DFT results

SnCdNa2Cl6 [No. 146] by r²SCAN (remark: without LO-TO splitting) -> maximum zone-center phonon frequency (no LO-TO splitting) 247 cm⁻¹
ZnPt2Si [No. 11] by MACE-MPA-0 (machine-learned potential) (remark: without LO-TO splitting) -> maximum zone-center phonon frequency (no LO-TO splitting) 335 cm⁻¹
ZrAgF6 [Fm-3m] by SevenNet-l3i5 (machine-learned potential) (remark: without LO-TO splitting) -> maximum zone-center phonon frequency (no LO-TO splitting) 647 cm⁻¹
GaNi2RhSc4 [No. 166] by MACE-MPA-0 (machine-learned potential) (remark: without LO-TO splitting) -> maximum zone-center phonon frequency (no LO-TO splitting) 221 cm⁻¹
Ti2WAl2 [P4/mbm] by r²SCAN (remark: without LO-TO splitting) -> maximum zone-center phonon frequency (no LO-TO splitting) 496 cm⁻¹
NbWRu2Rh2 [Imm2] by SevenNet-0 (machine-learned potential) (remark: without LO-TO splitting) -> maximum zone-center phonon frequency (no LO-TO splitting) 335 cm⁻¹
PtS [P42/mmc], +1.5% biaxial strain in the (001) plane, other dimensions held by GFN1-xTB (tight binding) (remark: doubtful: it relaxed to a cell whose proportions differ from the given one's by over 8%; without LO-TO splitting) -> maximum zone-center phonon frequency (no LO-TO splitting) 357 cm⁻¹
ZrPo [No. 194] by PBEsol (remark: without LO-TO splitting) -> maximum zone-center phonon frequency (no LO-TO splitting) 182 cm⁻¹
TaGaSrO5 [No. 15] by PBEsol (remark: without LO-TO splitting) -> maximum zone-center phonon frequency (no LO-TO splitting) 901 cm⁻¹
InMoO4 [No. 65] by MACE-MPA-0 (machine-learned potential) (remark: without LO-TO splitting) -> maximum zone-center phonon frequency (no LO-TO splitting) 738 cm⁻¹
Al2CrNb3Si2 [No. 156] by PBEsol (remark: without LO-TO splitting) -> maximum zone-center phonon frequency (no LO-TO splitting) 455 cm⁻¹
La2Pt2In [P4/mbm] by PBEsol (remark: without LO-TO splitting) -> maximum zone-center phonon frequency (no LO-TO splitting) 155 cm⁻¹
CBrN [P4/nmm], at 1 GPa by vdW-DF3-opt1 (remark: without LO-TO splitting) -> maximum zone-center phonon frequency (no LO-TO splitting) 2206 cm⁻¹; vs lab value: CBrN (Pmmn) at ambient pressure: highest zone-centre phonon = 2190 cm⁻¹ (polycrystal, 78 K, Raman)
Pb3Rb2Te5 [No. 12] by PBEsol (remark: without LO-TO splitting) -> maximum zone-center phonon frequency (no LO-TO splitting) 134 cm⁻¹
Hf2Cu2GeSiSb2 [P-4m2] by PBEsol (remark: without LO-TO splitting) -> maximum zone-center phonon frequency (no LO-TO splitting) 291 cm⁻¹
Ti5CoZn4 [P4/mmm] by PET-OMat-S (machine-learned potential) (remark: without LO-TO splitting) -> maximum zone-center phonon frequency (no LO-TO splitting) 258 cm⁻¹
Ta2P2SO [No. 2] by MACE-MPA-0 (machine-learned potential) (remark: without LO-TO splitting) -> maximum zone-center phonon frequency (no LO-TO splitting) 513 cm⁻¹
FePt2Co [Pmmm] by PET-OMat-S (machine-learned potential) (remark: without LO-TO splitting) -> maximum zone-center phonon frequency (no LO-TO splitting) 250 cm⁻¹
Bi2UO6 [No. 164], (0001) in-plane biaxial strain of +3%, no out-of-plane cell relaxation by PBEsol (remark: without LO-TO splitting) -> maximum zone-center phonon frequency (no LO-TO splitting) 622 cm⁻¹
Zn6Au2AgTa3 [No. 65] by HSE06 (remark: without LO-TO splitting) -> maximum zone-center phonon frequency (no LO-TO splitting) 191 cm⁻¹
Pd6RhCr [No. 123] by PET-OMat-S (machine-learned potential) (remark: not the ground state; without LO-TO splitting) -> maximum zone-center phonon frequency (no LO-TO splitting) 214 cm⁻¹
SnZnO3 [No. 140] by GAM (remark: without LO-TO splitting) -> maximum zone-center phonon frequency (no LO-TO splitting) 850 cm⁻¹
Fe2MnGe3 [No. 65] by HSE06 (remark: doubtful; without LO-TO splitting) -> maximum zone-center phonon frequency (no LO-TO splitting) 312 cm⁻¹
Ta2Sb2SO [P-1] by MACE-MPA-0 (machine-learned potential) (remark: without LO-TO splitting) -> maximum zone-center phonon frequency (no LO-TO splitting) 477 cm⁻¹